DFT results

Task: estimate the hybrid DFT (HSE06) result for the (11-20) surface of Cd3Zn2S2Se3 (space group R3m) (4.1 Å film).
Answer: mean distance to the nearest neighbour 2.406 Å, distance between the film's outermost nuclei 2.784 Å and shortest distance between two atoms 2.258 Å

Task: estimate the r²SCAN+rVV10 result for a (010) slab of NbCoGe (space group Pnma) (film thickness 5.6 Å).
Answer: theoretical band gap 0.00 eV

Q: What does HISS give for a (100) slab of Fr5AuBr4 (space group I4/mmm) (film thickness 7.8 Å)?
A: The ionization energy is 4.41 eV.

Task: estimate the hybrid DFT (HSE06) result for In3Ga3P2SbAs3 (space group P1) (remark: doubtful: it includes the strain energy of another functional's geometry).
Answer: energy of mixing from In3Ga3P2Sb4 and In3Ga3P2As4 in the C222 structure 8.894 meV/atom

Task: estimate the HSE12 result for SrLa2InN (space group P4/mmm).
Answer: density of states within about 0.4 eV of the Fermi level 0.307 states/eV per atom

Q: What does DFT (LDA) give for a (110) slab of B2 AlY (film thickness 7.6 Å)?
A: The work function is 3.86 eV.

Task: estimate the hybrid DFT (HSE06) result for v_Ni^{0} (site 3 of 3) in CoNi7 (space group P-6m2) (24-atom supercell) (remark: doubtful: the cells may be in different spin or electronic states, so their differences needn't come from the stated change).
Answer: density of states within about 0.4 eV of the Fermi level 0.229 states/eV per atom, spin polarisation near the Fermi level -14.54 %, net spin moment of the cell 23.28 μB and largest spin moment on one atom 2.178 μB

Task: estimate the DFT-PBEsol result for Ti4FeZn (space group P4/mmm).
Answer: density of states within about 0.2 eV of the Fermi level 0.687 states/eV per atom

Q: What does DFT-PBEsol give for Si substituting for C (next to 3 Nb and 3 Zr) in ZrNb3C4 (space group R-3m) (1 in 16)?
A: The substitution energy is 3.03 eV.

Task: estimate the DFT (r2SCAN) result for Ti2Pt2NiCuZn2 (space group P-4m2).
Answer: density of states within about 0.4 eV of the Fermi level 0.674 states/eV per atom

Q: What does DFT (LDA) give for a (0001) slab of sodium bismuthide (space group P-3c1) (film thickness 14.4 Å) (remark: doubtful: it includes the strain energy of another functional's geometry)?
A: The surface energy is 0.32 J/m2.

Task: estimate the DFT (LDA) result for v_Sn^{0} in PbSn2S2Se (space group P21) (24-atom supercell, elemental reference states) (remark: doubtful: the cell, or its vacuum, may be too small for this result).
Answer: defect formation energy 1.20 eV

Q: What does hybrid DFT (HSE06) give for Lu_Y (next to 3 As, 2 Bi and 1 Se) in Y4BiAs2Se (space group P2/m) (1 of 16 replaced)?
A: The substitution energy is 0.33 eV.

Task: estimate the PET-OMAD-S (machine-learned potential) result for Cd5Pb3Sn2Se4Te6 (space group C2).
Answer: volume 27.8 Å³/atom

Task: estimate the DFT (r2SCAN) result for ZnCdGe2As4 (space group P1).
Answer: volume 23.9 Å³/atom

Q: What does DFT-PBEsol give for C_i^{0} in HfZr2Ti3N6 (space group P2/m) (24-atom supercell, elemental reference states)?
A: The defect formation energy is 3.67 eV.

Q: What does hybrid DFT (HSE06) give for Tl2ZrCl4Br2 (space group C2/m)?
A: The mean electron mass is 1.75 m_e.

Task: estimate the Stillinger-Weber (force field) result for 15R-zinc sulfide.
Answer: volume 19.7 Å³/atom
Experimentally, it has a volume of 19.85 Å³/atom (15-layer polytype, diffraction).

Task: estimate the rev-vdW-DF2 result for v_C^{0} in Hf2CSb (space group P63/mmc) (32-atom supercell).
Answer: density of states within about 0.4 eV of the Fermi level 0.489 states/eV per atom

Q: What does r²SCAN+D3(BJ) give for Se_N in AgH4WNS4 (space group I-4) (1 of 4 replaced)?
A: The mean distance from the doped site to its 4 nearest neighbours is 1.852 Å and the change in volume per atom is 2.750 %.

Task: estimate the r²SCANh result for Rb2MgMnF6 (space group Fm-3m).
Answer: theoretical widest gap near the Fermi level 5.360 eV, theoretical gap between filled and empty levels 5.360 eV and largest spin moment on one atom 4.473 μB

Q: What does r²SCAN+rVV10 give for ThFe2Ge2 (space group I4/mmm)?
A: The density of states within about 0.4 eV of the Fermi level is 0.675 states/eV per atom.

Q: What does hybrid DFT (HSE06) give for Cs2P3 (space group Fmmm)?
A: The density is 3.253 g/cm³, the mean distance to the nearest neighbour is 2.750 Å, the lattice constant a is 9.521 Å, the lattice constant b is 10.09 Å, the lattice constant c is 15.25 Å and the mean distance from P to its 2 nearest neighbours is 2.142 Å.
In the lab, it shows a = 9.438, b = 9.972, c = 14.999 Å (diffraction, on the paper's own axes).

Task: estimate the r²SCAN-L result for Sc3InS (space group Pm-3m).
Answer: density of states within about 0.4 eV of the Fermi level 0.641 states/eV per atom